First-principles data

Calculations on monoclinic Bi10Mo3O24 (C2) (pH: 7) with a Pourbaix diagram (r2SCAN, with tabulated energies of ions and oxides) yield a Gibbs free energy relative to the stable Pourbaix phases at 1.23 V and pH 7 of 0.00 eV per atom, an atomic fraction lost to dissolution or gas evolution at pH 7 and 1.23 V (excluding O and H) of 0.00 % and a Pilling–Bedworth ratio for the O-containing solids formed at pH 7 and 1.23 V of 0.0.
Calculations on a (1 1 2)-oriented orthorhombic HfNbB4 surface (Immm) with r2SCAN+rVV10 yield a surface energy per unit area of 2.7 J m⁻².